Simulation summary

r2SCAN+D4 run on ZnAl2GeN4 [Pmn21] finished: cell volume per atom = 10.8 A^3/atom
r2SCAN+U run on TbCrTeO6 [P-31c] finished: cell volume per atom = 12.4 A^3/atom
r²SCAN run on Zr4InN2 [Cmcm] finished: cell volume per atom = 16.6 A^3/atom
r2SCANh run on Hf2TiO6 [Pbcn] finished: cell volume per atom = 11.4 A^3/atom
r²SCAN run on CaGeF6 [R-3] finished: cell volume per atom = 14.2 A^3/atom
revTPSS run on Ba3In [P63/m] finished: cell volume per atom = 46.0 A^3/atom
HSE run on KZn4Sb3O12 [R3] finished: cell volume per atom = 12.6 A^3/atom; vs measured: volume 12.44 Å³/atom (293 K, diffraction)
r²SCAN run on wurtzite-stannite Cu2MgSiS4 finished: cell volume per atom = 18.6 A^3/atom; vs measured: volume 18.83 Å³/atom (293 K, diffraction)